PET-OMat-S (machine-learned potential) gives Ag3Cd (space group Pnnm) an atomic volume of 18.6 Å³ per atom.
r2SCAN meta-GGA predicts that monoclinic NaOH (+0.75% (010) biaxial strain) (remark: doubtful) has a direction-averaged hole mass mh (harmonic mean) of 1.458 m0.
DFT (PBEsol) gives LiZnNbO4 (space group P4122) (+1.6% uniaxial strain along [001], other dimensions held) a conduction-band effective mass of 0.89 m0.
r2SCAN meta-GGA predicts that ZnIn2Te4 (space group I-4) has a calculated bandgap energy of 1.34 eV. Experiment gives it a band gap of 1.4 eV (roughly, a direct gap, at an unstated temperature, by optical absorption).
PET-OMat-S (machine-learned potential) gives delafossite LuAgO2 (space group R-3m) (+0.5% [11-20] uniaxial strain) a total energy per atom referenced to zero strain of 0.181 meV/atom and a stress along the uniaxial loading direction (positive for tension) of 0.763 GPa.
DFT (PBE) predicts that Y3AlO6 (space group Cm) (+1.2% (001) biaxial strain) has a direction-averaged hole mass mh (harmonic mean) of 3.116 m0.
DFT (PBEsol) gives HfSiO4 (space group F-43m) (-1% (111) biaxial strain) a calculated Eg (direct) of 5.049 eV.
DFT (PBEsol) gives Ga2TeS (space group P4/mmm) (at 4 GPa) a cell parameter a of 3.850 angstrom, a lattice constant c of 5.432 angstrom, a mass per unit volume of 6.169 g/cm³, a nearest-neighbor distance averaged over all atoms of 2.716 angstrom, a shortest bond length from Ga to its first coordination sphere of 2.716 angstrom and a longest Ga bond length in the first coordination shell of 2.722 angstrom.